r²SCAN gives PdSr2(101) surface in No. 140 (10.1 Å film) a workfunction of 2.6 eV.
r²SCAN gives MgBaS2O8 in No. 148 a lattice parameter a of 4.903 Å and a cell parameter along the c axis of 21.96 Å.
PBEsol+DMFT gives Fe3Ge in No. 221 a largest lasting magnetic moment of any d shell in the paramagnetic regime of 1.504 μ_B and a largest instantaneous d-shell magnetic moment of 2.177 μ_B.
GGA-PBEsol predicts that the neutral V_F defect (site 2 of 2) in BiRb3F6 in No. 146 (30-atom cell, from the pure elements) has an E_f of 5.1 eV.
PBEsol+DMFT predicts that Ni3Co3Fe in No. 176 has a largest lasting magnetic moment of any d shell in the paramagnetic regime of 2.373 μ_B and a largest instantaneous d-shell magnetic moment of 2.665 μ_B.
DFT-LDA gives Al13Co4 in No. 58 a near-Fermi-level density of states (DOS, window half-width ≈ 0.4 eV) of 0.316 states/eV per atom.
r²SCAN gives the neutral V_P defect in TaPO5 in No. 129 (28-atom cell) (remark: doubtful: differences from other cells or methods may come from unequal k-meshes, smearings or other settings) a largest atomic spin magnetic moment of 1.077 μ_B.
HSE predicts that Al2GaBP4(11-20) surface in No. 156 (7.4 Å film) has a CBM depth below vacuum of 3.7 eV.
BLYP predicts that the In_Zn defect in ZnCu2SiSSe3 in No. 8 (1 in 4) has a calculated largest eigenvalue gap in the neighborhood of the Fermi level of 0.300 eV and a calculated gap between the highest occupied and lowest unoccupied levels of 0.000 eV.
HISS gives the (110) surface of RbSb2 in C2/m (8.0 Å film) a calculated minimum direct energy gap of 1.151 eV.
DFT-LDA gives the (100) surface of MgRh2Ni in I-4m2 (7.5 Å film) a calculated electronic band gap of 0.0 eV.
PET-MAD-S 1.6 (machine-learned potential) predicts that PdRuLaSi2 in No. 119 has a ΔE_f of -0.9 eV per atom.
vdW-DF-cx predicts that CoGe(100) surface in No. 62 (13.4 Å film) (remark: doubtful: it includes the strain energy of another functional's geometry) has a specific surface energy of 2.6 J/m2.
When InAs (wurtzite, P63mc) is measured, the band gap is 0.44 eV (nanostructure, 300 K, polarized photocurrent spectroscopy). HSE12 gives the Na_In defect in wurtzite InAs (1 in 18) a calculated largest eigenvalue gap in the neighborhood of the Fermi level of 0.270 eV and a largest atomic spin magnetic moment of 0.190 μ_B.
PBE0 predicts that the neutral P_S defect (site 1 of 3) in gamma-Li3PS4 (32-atom cell) has a calculated gap between the highest occupied and lowest unoccupied levels of 2.404 eV, a net magnetic moment of the simulation cell (spin only) of 1 μ_B and a largest atomic spin magnetic moment of 0.356 μ_B.
HSE predicts that Th2NBiO in No. 119 has a calculated electronic band gap of 0.8 eV.
r²SCAN gives the neutral N_i defect in GaZn2 in No. 139 (27-atom cell) a maximum host-atom displacement of 0.257 Å.
r²SCAN gives Al substituting for Si in MgNiSi in I4/mmm (1 in 10) a near-Fermi-level density of states (DOS, window half-width ≈ 0.4 eV) of 0.492 states/eV per atom.
r²SCAN predicts that the Ir_Cu defect in anti-ReO3 Cu3N (1 in 24) (remark: doubtful: the moment doesn't fit the electron count, so bands are partly filled on this k-mesh) has a net magnetic moment of the simulation cell (spin only) of 1.111 μ_B and a largest atomic spin magnetic moment of 0.497 μ_B.
DFT-LDA predicts that the neutral V_P defect in HgBa2PSb in No. 2 (30-atom cell, from the pure elements) (remark: doubtful: it includes the strain energy of another functional's geometry) has an E_f of 1.6 eV.
PET-OMAD-S (machine-learned potential) predicts that the neutral V_Pd defect (site 3 of 5) in SnPd12Sc3 in No. 123 (32-atom cell, from the pure elements) has an E_f of 1.9 eV.
GGA-PBEsol gives Hf6HgPb2 in P-62m a mean atomic volume of 22 Å^3/atom.
HSE predicts that a sheet of CdMn2Br6 in C2/m (1 layer) has an E_vac − E_VBM of 7.4 eV.
mBEEF predicts that PdMgSrSi2(100) surface in No. 119 (6.3 Å film) has a workfunction of 3.8 eV.
SCAN+rVV10 gives neutral antisite vanadium on the Al sublattice in Heusler AlV3 (32-atom cell) (remark: doubtful: the average over energy may be far from the value at the Fermi level itself, and can even change the other way) a near-Fermi-level density of states (DOS, window half-width ≈ 0.4 eV) of 1.021 states/eV per atom.
In experiments on Al2SiO5 (P-1), the formation enthalpy is -617.4 kcal/mol (disthene (kyanite), 298 K). HSE predicts that kyanite (Al2SiO5) (remark: doubtful: it includes the strain energy of another functional's geometry) has a ΔE_f of -3.1 eV per atom.
r2SCAN+SOC predicts that HgCd2SSe2(11-20) surface in No. 156 (4.3 Å film) has a CBM depth below vacuum of 3.9 eV.
HSE gives InTi3(001) surface in No. 59 (10.5 Å film) a workfunction of 4.1 eV.
PET-OMAD-S (machine-learned potential) gives the (010) surface of HfZrGe2 in Pmc21 (10.7 Å film) a specific surface energy of 2.1 J/m2.
HSE predicts that a neutral O interstitial in ScGaO3 in P63/mmc (30-atom cell) has a calculated largest eigenvalue gap in the neighborhood of the Fermi level of 4.089 eV and a calculated gap between the highest occupied and lowest unoccupied levels of 4.089 eV.
GGA-PBEsol predicts that YMg2Sr(110) surface in No. 123 (13.9 Å film) has a near-Fermi-level density of states (DOS, window half-width ≈ 0.2 eV) of 1.268 states/eV per atom.
GGA-PBEsol predicts that IrTaCa(100) surface in No. 129 (11.1 Å film) has a workfunction of 3.6 eV.